formula  symmetry  system  functional  remark  result  observed
CSi3  No. 166  -  r2SCAN meta-GGA  -  D_calc 2.607 g/cm3; average nearest-neighbor distance ⟨dNN⟩ 2.088 Å; cell parameter a 4.735 Å; cell parameter along the c axis 9.473 Å; average nearest-neighbor distance at the 6-coordinate C site 2.088 Å  -
zirconium niobium germanide ZrNbGe2  No. 71  -  DFT (PBE)  -  D_calc 7.544 g/cm3; average nearest-neighbor distance ⟨dNN⟩ 2.699 Å; cell parameter a 3.791 Å; b-axis length 4.942 Å; cell parameter along the c axis 7.740 Å; average nearest-neighbor distance at the 10-coordinate Nb site 2.952 Å  -
YSc2In2N5  R3m  R3m order with 12% unlike pairs  DFT (PBEsol)  -  D_calc 6.432 g/cm3; average nearest-neighbor distance ⟨dNN⟩ 2.291 Å; cell parameter a 3.287 Å; cell parameter along the c axis 79.19 Å  -
zirconium palladium silicide ZrPdSi2  No. 123  -  DFT (PBE)  -  D_calc 6.623 g/cm3; average nearest-neighbor distance ⟨dNN⟩ 2.780 Å; cell parameter a 4.143 Å; cell parameter along the c axis 3.708 Å; average nearest-neighbor distance at the 12-coordinate Pd site 2.830 Å  -
cobalt titanium zirconium silicide Co4TiZrSi4  No. 12  -  DFT (PBEsol)  -  D_calc 6.277 g/cm3; average nearest-neighbor distance ⟨dNN⟩ 2.328 Å; cell parameter a 10.27 Å; b-axis length 3.669 Å; cell parameter along the c axis 7.320 Å; β (conventional cell) 110.8 degrees  -
TiTaCo2Si2  P21/m  -  DFT (PBE)  -  D_calc 8.465 g/cm3; average nearest-neighbor distance ⟨dNN⟩ 2.395 Å; cell parameter a 6.178 Å; b-axis length 3.672 Å; cell parameter along the c axis 6.967 Å; β (conventional cell) 90.04 degrees  -
thallium indium arsenide TlIn3As4  No. 156  -  DFT (PBEsol)  -  D_calc 6.130 g/cm3; average nearest-neighbor distance ⟨dNN⟩ 2.647 Å; cell parameter a 4.322 Å; cell parameter along the c axis 14.21 Å; average nearest-neighbor distance at the 4-coordinate As site 2.653 Å  -
Ge7Sn  No. 8  -  DFT (PBEsol)  -  D_calc 5.375 g/cm3; average nearest-neighbor distance ⟨dNN⟩ 2.479 Å; cell parameter a 15.19 Å; b-axis length 4.075 Å; cell parameter along the c axis 7.067 Å; β (conventional cell) 117.6 degrees  -
lanthana (La2O3)  No. 191  -  r2SCAN meta-GGA  -  D_calc 4.734 g/cm3; average nearest-neighbor distance ⟨dNN⟩ 2.458 Å; cell parameter a 6.347 Å; cell parameter along the c axis 3.276 Å; smallest separation between any lanthanum atom and another atom 2.458 Å  La2O3 (P-3m1): density = 6.51 g/cm³ (approximate)
silver selenide (Ag2Se)  No. 64  -  r2SCAN meta-GGA  -  D_calc 7.861 g/cm3; average nearest-neighbor distance ⟨dNN⟩ 2.705 Å; cell parameter a 4.850 Å; b-axis length 7.413 Å; cell parameter along the c axis 6.925 Å; average nearest-neighbor distance at the 8-coordinate Se site 2.796 Å  Ag2Se (P212121): density = 8.216 g/cm³ (288 K)
Li3In  Fm-3m  -  DFT (PBEsol)  -  D_calc 3.176 g/cm3; average nearest-neighbor distance ⟨dNN⟩ 2.845 Å; cell parameter a 6.571 Å; average nearest-neighbor distance at the 8-coordinate In site 2.845 Å  -
Mg3Sb2P4  P-43m  +1.2% biaxial strain in the (001) plane  DFT (PBEsol)  -  D_calc 3.182 g/cm3; average nearest-neighbor distance ⟨dNN⟩ 2.643 Å; shortest Sb–neighbor distance in the first coordination shell 2.635 Å; first-shell Sb bond distance (max.) 2.671 Å; strain along the (001) plane normal -1.508 %  -
AuGa2  P-3m1  -  DFT (PBEsol)  -  D_calc 10.76 g/cm3; average nearest-neighbor distance ⟨dNN⟩ 2.670 Å; cell parameter a 3.182 Å; cell parameter along the c axis 5.921 Å; average nearest-neighbor distance at the 12-coordinate Ga site 2.946 Å  -
Ge7Si  No. 156  -  DFT (PBEsol)  -  D_calc 4.984 g/cm3; average nearest-neighbor distance ⟨dNN⟩ 2.427 Å; cell parameter a 3.977 Å; cell parameter along the c axis 13.05 Å; average nearest-neighbor distance at the 4-coordinate Si site 2.415 Å  -
double perovskite Ba2CoMoO6  -  +2% equibiaxial strain in (001)  r2SCAN meta-GGA  doubtful: the cells may differ in a second way, such as a distortion that only some of them made, so their differences needn't come from the stated change  D_calc 6.579 g/cm3; average nearest-neighbor distance ⟨dNN⟩ 2.125 Å; shortest Mo–neighbor distance in the first coordination shell 1.939 Å; first-shell Mo bond distance (max.) 1.941 Å; strain along the (001) plane normal -2.501 %  -
Ge3N2  No. 166  -  DFT (PBE)  -  D_calc 6.293 g/cm3; average nearest-neighbor distance ⟨dNN⟩ 2.199 Å; cell parameter a 2.980 Å; cell parameter along the c axis 25.32 Å; d_avg (Ge site to first-shell neighbours) 2.237 Å  -
yttrium scandium nitride Y3Sc4N7  No. 8  -  r2SCAN meta-GGA  -  D_calc 5.019 g/cm3; average nearest-neighbor distance ⟨dNN⟩ 2.278 Å; cell parameter a 14.45 Å; b-axis length 3.311 Å; cell parameter along the c axis 8.126 Å; β (conventional cell) 112.1 degrees  -
cadmium magnesium selenide CdMg4Se5  No. 119  -  DFT (PBEsol)  -  D_calc 3.780 g/cm3; average nearest-neighbor distance ⟨dNN⟩ 2.577 Å; cell parameter a 4.227 Å; cell parameter along the c axis 29.72 Å; average nearest-neighbor distance at the 4-coordinate Mg site 2.572 Å  -
cubic perovskite BTO  -  uniaxial [001] strain of +2%  DFT (PBE)  -  D_calc 5.872 g/cm3; average nearest-neighbor distance ⟨dNN⟩ 2.179 Å; shortest O–neighbor distance in the first coordination shell 2.003 Å; first-shell O bond distance (max.) 2.054 Å; mean lateral strain ε_lat -0.504 %  unstrained BaTiO3 (cubic perovskite, Pm-3m): density = 6 g/cm³ (approximate)
Cd2SeTe  R3m  -  DFT (PBEsol)  -  D_calc 5.802 g/cm3; average nearest-neighbor distance ⟨dNN⟩ 2.673 Å; cell parameter a 4.436 Å; cell parameter along the c axis 21.73 Å; average nearest-neighbor distance at the 4-coordinate Cd site 2.719 Å  -
calcium titanium tin oxide Ca3Ti2SnO9  No. 38  -  DFT (PBE)  -  D_calc 3.462 g/cm3; average nearest-neighbor distance ⟨dNN⟩ 1.989 Å; cell parameter a 3.652 Å; b-axis length 11.83 Å; cell parameter along the c axis 10.63 Å; d_avg (Ca site to first-shell neighbours) 2.539 Å  -
O8SiZr3  No. 71  -  r2SCAN meta-GGA  -  D_calc 5.160 g/cm3; average nearest-neighbor distance ⟨dNN⟩ 1.917 Å; cell parameter a 6.264 Å; b-axis length 6.608 Å; cell parameter along the c axis 6.683 Å; average nearest-neighbor distance at the 6-coordinate Zr site 2.098 Å  -
AsBGaSb  No. 25  -  DFT (PBE)  -  D_calc 5.458 g/cm3; average nearest-neighbor distance ⟨dNN⟩ 2.310 Å; cell parameter a 3.833 Å; b-axis length 3.886 Å; cell parameter along the c axis 5.662 Å; average nearest-neighbor distance at the 4-coordinate B site 2.279 Å  -
SiSn  No. 225  +0.75% equibiaxial strain in (001)  DFT (PBE)  -  D_calc 5.320 g/cm3; average nearest-neighbor distance ⟨dNN⟩ 2.825 Å; shortest Si–neighbor distance in the first coordination shell 2.825 Å; first-shell Si bond distance (max.) 2.848 Å; strain along the (001) plane normal -0.070 %  -
W-Ru compound WRu  No. 227  -  DFT (PBEsol)  -  D_calc 16.22 g/cm3; average nearest-neighbor distance ⟨dNN⟩ 2.743 Å; cell parameter a 7.757 Å  -
CdSn5O6  P4mm  -  rev-vdW-DF2  -  D_calc 6.141 g/cm3; average nearest-neighbor distance ⟨dNN⟩ 2.233 Å; cell parameter a 3.898 Å; cell parameter along the c axis 14.27 Å; average nearest-neighbor distance at the 4-coordinate Cd site 2.197 Å  -
cobalt nickel oxide CoNiO2  No. 12  -  DFT (PBEsol)  -  D_calc 7.026 g/cm3; average nearest-neighbor distance ⟨dNN⟩ 2.058 Å; cell parameter a 5.167 Å; b-axis length 2.823 Å; cell parameter along the c axis 5.112 Å; β (conventional cell) 108.5 degrees  -
Al-Mo compound AlMo  No. 123  -  DFT (PBE)  -  D_calc 6.631 g/cm3; average nearest-neighbor distance ⟨dNN⟩ 2.715 Å; cell parameter a 2.715 Å; cell parameter along the c axis 4.176 Å; average nearest-neighbor distance at the 12-coordinate Mo site 2.796 Å  -
CaTe2  Pa-3  -  DFT (PBE)  -  D_calc 4.462 g/cm3; average nearest-neighbor distance ⟨dNN⟩ 2.932 Å; cell parameter a 7.603 Å; average nearest-neighbor distance at the 6-coordinate Ca site 3.205 Å  -
CsCl-type AgMg  -  -  r2SCAN meta-GGA  -  D_calc 6.124 g/cm3; average nearest-neighbor distance ⟨dNN⟩ 2.855 Å; cell parameter a 3.297 Å; average nearest-neighbor distance at the 8-coordinate Mg site 2.855 Å  density = 6.042 g/cm³ (single crystal, 298 K), a = 3.313 Å (295 K)
barium hafnium tin oxide Ba3HfSn2O9  No. 123  -  r2SCAN meta-GGA  -  D_calc 7.554 g/cm3; average nearest-neighbor distance ⟨dNN⟩ 2.240 Å; cell parameter a 4.151 Å; cell parameter along the c axis 12.40 Å; average nearest-neighbor distance at the 5-coordinate Sn site 2.070 Å  -
cubic rubidium hexaiodoplatinate  -  +3% equibiaxial strain in (001)  r2SCAN meta-GGA  -  D_calc 4.981 g/cm3; average nearest-neighbor distance ⟨dNN⟩ 2.990 Å; shortest Rb–neighbor distance in the first coordination shell 4.016 Å; first-shell Rb bond distance (max.) 4.143 Å; strain along the (001) plane normal -3.736 %  -